Calculated properties

With LDA, we obtain for CoSn2 (cobalt distannide) (I4/mcm) a formation energy of -0.16 eV per atom.
With TASK, we obtain for C3GeSi2 (P3m1) (cell parameters taken from TiSi2C3) a computed band gap of 2.17 eV.
With PET-OMAD-S (machine-learned potential), we obtain for In3NP2 (Imm2) a shear modulus (Hill average) of 35.52 GPa, a Young's modulus (Hill average) of 92.81 GPa, a Poisson's ratio (Hill average) of 0.306, a Vickers hardness (empirical estimate) of 5.364 GPa, a longitudinal speed of sound in a polycrystal of 4.865 km/s and a transverse speed of sound in a polycrystal of 2.570 km/s.
Calculations on Cd3S2Te2Zn (R3m) with r²SCAN (remark: doubtful) yield a lattice thermal conductivity along the c axis at 300 K of 2.951 W/(m K).
With HSE06, we obtain for LuO4Sb (P2/c) a computed band gap of 4.47 eV.
Calculations on AlPdYZn2 (Imm2) with HSE06 (remark: without LO-TO splitting) yield a highest zone-center phonon frequency of 269 cm⁻¹.
Calculations on Zn4OTe3 (P-43m) with optB88-vdW yield a volume of 24.5 Å³ per atom.
With DD-RSH-CAM, we obtain for CdMgS2 (I-42d) a computed band gap of 3.96 eV.
With r²SCAN, we obtain for AlF6Sr (Fm-3m) (+1.2% (001) biaxial strain) a volume of 19.0 Å³ per atom.
With HISS, we obtain for WRu2Cu (Fm-3m) a lowest optical phonon at the zone centre (negative if imaginary) of 144.1 cm⁻¹.
Calculations on AgBF4 (silver(I) tetrafluoroborate) (Cmcm) with HSE06 yield a computed band gap of 5.33 eV.
Calculations on AlIrRhTa (Pmmm) with WC yield a computed band gap of 0.00 eV.
Calculations on CuAlTe2 (copper aluminum ditelluride) (I-42d) with HSE06 yield a computed smallest direct gap of 2.223 eV. Experiment gives CuAlTe2 (I-42d) a band gap of 2.06 eV (approximate).
Calculations on alpha-lithium oxide (+1.5% axial strain in the [001] direction) with PBEsol yield a lowest optical phonon at the zone centre (negative if imaginary) of 432.7 cm⁻¹, a mean electronic relative permittivity of 2.949, a long-wavelength refractive index (mean over directions) of 1.717 and a birefringence (extraordinary less ordinary index) of -0.002. In experiments on unstrained Li2O (Fm-3m), the electronic permittivity is 2.68 (infrared reflectivity) and the refractive index is 1.64 (at 590 nm).
With HSE06, we obtain for InLuYZn (I4/mmm) a volume of 24.0 Å³ per atom.
Calculations on Ag4CaP2 (Cmmm) (at 10 GPa) with HISS (remark: without LO-TO splitting) yield a highest zone-center phonon frequency of 512 cm⁻¹.
With PBEsol, we obtain for GaIrV (P-62m) a volume of 13.8 Å³ per atom.
With LDA, we obtain for GeInSb (Cm) a formation energy of 0.20 eV per atom.
With PBEsol, we obtain for orthorhombic MgSiN2 (Pna21) (+2.25% biaxial strain in the (100) plane, other dimensions held) a lowest optical phonon at the zone centre (negative if imaginary) of 209.3 cm⁻¹, a mean electronic relative permittivity of 4.507 and a long-wavelength refractive index (mean over directions) of 2.123.
With PET-OMat-S (machine-learned potential), we obtain for MgCd2Zn2Te5 (R3m) a bulk modulus of 36 GPa.
With PBEsol, we obtain for AlI6K2Tl (R3) a bulk modulus of 13 GPa.
Calculations on CoGeTa (F-43m) with PBEsol+DMFT yield a largest lasting moment of a d shell in the paramagnet of 0.023 μB and a largest instantaneous moment of a d shell of 1.372 μB.
Calculations on In (indium) (I4/mmm) (+0.8% axial strain in the [110] direction) with PET-OMat-S (machine-learned potential) yield a volume of 27.4 Å³ per atom. In experiments on unstrained In (I4/mmm), the volume is 25.49 Å³/atom (diffraction).
Calculations on BaCuSn2 (R-3m) with GAM yield a volume of 30.4 Å³ per atom.